Hg2CuSn (space group Fm-3m, #225); DFT-PBE; cell volume per atom 22 A^3/atom
MnFe2Ni2 (space group P4/mmm, #123); MEAM (force field); B0 168 GPa
LiCl (space group P63mc, #186); DFT-PBE (remark: without LO-TO splitting); highest Γ-point phonon frequency 366 cm⁻¹; vs experiment: LiCl (Fm-3m): highest zone-centre phonon = 201 cm⁻¹ (film, far-infrared transmission)
AlN (space group F-43m), -0.8% biaxial strain in the (110) plane; DFT-PBE; elastic strain energy 1.977 meV/atom; average in-plane normal stress (+ tensile, − compressive) -3.617 GPa
MgGeSi2P4 (space group I-4, #82); MACE-MPA-0 (machine-learned potential); formation energy from the elements -0.2 eV per atom
Al2SeS (space group R3m, #160), keeping the Ga2SeS lattice; PBE+D3(BJ); wavenumber of the lowest-lying optical phonon at the Brillouin zone centre (negative if imaginary) 75.44 cm⁻¹
SrSnO3 (space group Imma, #74), -3% (001) biaxial strain; PET-OMat-S (machine-learned potential) (remark: without LO-TO splitting); highest Γ-point phonon frequency 740 cm⁻¹
W6Ag (space group Fmmm), +1.6% biaxial strain in the (100) plane, other dimensions held; r2SCAN+rVV10; density of states within about 0.2 eV of the Fermi energy 0.498 states/eV per atom
AgInSn (space group Cm, #8), biaxially strained by +2% in the (010) plane, cell otherwise fixed; PET-MAD-S 1.6 (machine-learned potential) (remark: doubtful); elastic strain energy 6.004 meV/atom; average in-plane normal stress (+ tensile, − compressive) 1.998 GPa
delta′-NbN (space group P63/mmc, #194); DFT-PBEsol; density of states within about 0.2 eV of the Fermi energy 0.200 states/eV per atom; average band velocity magnitude at EF 4.737 10⁵ m/s; E − EWZ -437.6 meV/atom
HfTiO4 (space group P-4m2, #115), keeping the HfSnO4 lattice; B3LYP; calculated minimum direct band gap 3.959 eV
CaMgHfGe2 (space group Cmmm, #65); MACE-MPA-0 (machine-learned potential); B0 79 GPa
GeSnO3 (space group Amm2, #38); optB88-vdW; calculated minimum direct band gap 1.899 eV
LaGd3O6 (space group Pm); MACE-MPA-0 (machine-learned potential); B0 116 GPa
LaScAl2O6 (space group R32, #155); WC; mh* (harmonic average over directions) 0.984 m₀
2H-SnS2 (space group P-3m1), +2% uniaxial strain along [1-100], other dimensions held; PBEsol+D3; wavenumber of the lowest-lying optical phonon at the Brillouin zone centre (negative if imaginary) 201.0 cm⁻¹
Ni3Sn2Bi2 (space group C2/m, #12), +1.5% (001) biaxial strain; DFT-r2SCAN; cell volume per atom 20 A^3/atom
CoNiO2 (space group P2/m, #10), +0.8% (100) biaxial strain; DFT-PBE; distance from cobalt to the furthest atom in its first coordination sphere 2.144 Å; (100) out-of-plane strain -0.804 %
BiSmCuO4 (space group I4mm), +2.4% uniaxial strain along [100], other dimensions held; PET-OMat-S (machine-learned potential); elastic strain energy 5.316 meV/atom; uniaxial tensile stress (negative in compression) 4.954 GPa
Ta2NbWC4 (space group R3m, #160); PET-MAD-S 1.6 (machine-learned potential); wavenumber of the lowest-lying optical phonon at the Brillouin zone centre (negative if imaginary) 65.12 cm⁻¹
MgB2 (space group P6/mmm, #191), keeping the AlB2 lattice; DFT-PBEsol; wavenumber of the lowest-lying optical phonon at the Brillouin zone centre (negative if imaginary) 427.9 cm⁻¹
HfZrNi6 (space group P-6m2, #187); PET-OMat-S (machine-learned potential); second-order elastic constant C44 65.39 GPa; isotropic Poisson ratio (VRH) 0.318; longitudinal acoustic velocity (polycrystalline average) 5.265 km/s; transverse wave speed cT in a polycrystalline solid 2.722 km/s; θD^el 386.4 K
AlB4N3As2 (space group Cm, #8); r2SCAN+rVV10 (remark: doubtful: it includes the strain energy of another functional's geometry); formation energy from the elements -0.4 eV per atom
Pd2NiSi6 (space group I4/mmm, #139); DFT-PBE; calculated E_gap 0.0 eV